Computed values

ordered Zn2Ge0.5Si0.5O4 in I-4, +3% [100] uniaxial strain | MACE-MPA-0+D3(BJ) (machine-learned potential) | energy relative to the unstrained cell 2.130 meV/atom | uniaxial stress, positive in tension 1.984 GPa
ordered Na0.5K1.5S in Fd-3m | LDA | lowest optical phonon at the zone centre (negative if imaginary) -117.0 cm⁻¹ | mean electronic relative permittivity 3.754 | long-wavelength refractive index (mean over directions) 1.937 | birefringence (extraordinary less ordinary index) 0.000
ordered GaP0.25Sb0.75 in Pmm2 | LDA | formation energy -0.19 eV per atom
B2 HfRu in Pm-3m | PBEsol (remark: without LO-TO splitting) | highest zone-center phonon 172 cm⁻¹
Mg4As2S in P-6m2, ordered, space group P-6m2, 100% unlike pairs | HSE06 | calculated band gap 1.30 eV
K3Cl2Br in P-6m2, P-6m2 order with 19% unlike pairs | LDA (remark: doubtful: it includes the strain energy of another functional's geometry) | energy relative to the P-6m2 order with 38% unlike pairs -1.829 meV/atom
Mn2AuZn in P4/mmm, -2.25% uniaxial strain along [001] | CHGNet 0.3.0 (machine-learned potential) | energy relative to the unstrained cell 1.389 meV/atom | uniaxial stress, positive in tension -1.407 GPa
AlGaV2Se8 in C2, -0.75% biaxial strain in the (001) plane | PBE0+D3(BJ)-ATM (remark: doubtful: it includes the strain energy of another functional's geometry) | energy relative to the unstrained cell 0.794 meV/atom
ZrSn3S8, two-dimensional structure, in-plane εxx = εyy = +1.2% | LDA | electron affinity 6.22 eV
PtAg2Cu3 in Cm, shear strain of +3% between the [001] and [010] directions | PBEsol | mean distance to the nearest neighbour 2.594 Å | shortest distance from Cu to its first shell of neighbours 2.573 Å | longest distance from Cu to its first shell of neighbours 2.822 Å
Mn6PtNiN2 in P4/mmm, -2.4% biaxial strain in the (001) plane | LDA | calculated band gap 0.00 eV
LiICl2 in R-3m | HSE06@PBE | calculated smallest direct gap 3.046 eV
La2NCl3 in Ibam, +0.5% biaxial strain in the (001) plane | PBEsol | volume 23.8 Å³ per atom
RbZn2Al2 in I4/mmm, at the lattice parameters of KZn2Al2 | LDA | density of states within about 0.2 eV of the Fermi level 0.519 states/eV per atom
ZnSe in P6_3/mmc | r²SCAN+rVV10 | volume 18.8 Å³ per atom; vs experiment: ZnSe (F-43m): volume 22.76 Å³/atom (diffraction)
GaAl6SbAs6 in Cm | rSCAN | calculated band gap 1.42 eV